First-principles data

formula & space group & system & functional & remark & result & experiment \\
\hline
PtCoO$_2$ delafossite & - & sheared by +3.38% between the [1-100] and [0001] axes & HISS & - & theoretical band gap 0.0 eV & unstrained PtCoO2 (delafossite 3R, R-3m): band gap 0 eV (metallic, no gap) \\
Sr$_6$ZnIn & Cmmm & - & SevenNet-l3i5 (machine-learned potential) & - & wavenumber of the lowest-lying optical phonon at the Brillouin zone centre (negative if imaginary) 41.17 cm-1 & - \\
C$_5$Cl$_2$BrI$_2$N & P2$_1$/c & - & r2SCAN+D3(BJ) & - & volume 22 A^3/atom & - \\
Al$_2$Mo$_2$AgCu$_3$ & P4mm & - & PET-OMat-S (machine-learned potential) & - & wavenumber of the lowest-lying optical phonon at the Brillouin zone centre (negative if imaginary) 61.29 cm-1 & - \\
Ba$_4$PbBr$_{10}$ & I4/m & - & PET-OMat-S (machine-learned potential) & - & isotropic shear modulus μ (Hill approximation) 8.72 GPa; E$_{Hill}$ 23.44 GPa; C11 42.33 GPa; C12 17.95 GPa; C13 14.87 GPa; C33 45.57 GPa & - \\
Co3Cu3Sn2 & Pmmm & -1% uniaxial strain along [010] & PBEsol & - & near-Fermi-level density of states (DOS, window half-width ≈ 0.2 eV) 0.934 states/eV per atom; spin polarization near the Fermi level -43.35 %; maximum atom-resolved spin moment 0.753 Bohr magnetons; E$_{strained}$ − E$_{unstrained}$ 0.316 meV per atom; tension-positive uniaxial stress -0.976 GPa & - \\
CrPt$_6$Au & P4/mmm & magnetic moments reversed on every other (100) plane & r²SCAN & doubtful & ΔE vs. ferromagnetic start -52.55 meV per Cr atom & - \\
Cr5B3 & I4/mcm & -0.75% biaxial strain in the (001) plane & HISS & - & volume 9 A^3/atom & unstrained Cr5B3 (I4/mcm): volume 9.91 Å³/atom (diffraction) \\
beta-ZrSi & - & - & r2SCAN+SOC & - & near-Fermi-level density of states (DOS, window half-width ≈ 0.2 eV) 0.255 states/eV per atom; ⟨v$_F$⟩ 5.025 10⁵ m/s & - \\
Ca$_2$In & Pnma & under biaxial strain of +2% in the (001) plane, other dimensions fixed & PET-MAD-S 1.6 (machine-learned potential) & - & E$_{strained}$ − E$_{unstrained}$ 5.031 meV per atom; mean in-plane stress σ$_∥$ (positive = tensile) 1.214 GPa & - \\
Ge2MnSe4 & C2/m & spins 120° spiral & HSE06 & - & net magnetic moment μ 0.0 μB per atom & - \\
tetragonal Mo$_2$N & - & +2.4% axial strain in the [110] direction & r²SCAN & - & reflectance at 589 nm 57.44 %; n at 589 nm 4.280; n at 193 nm 1.561 & - \\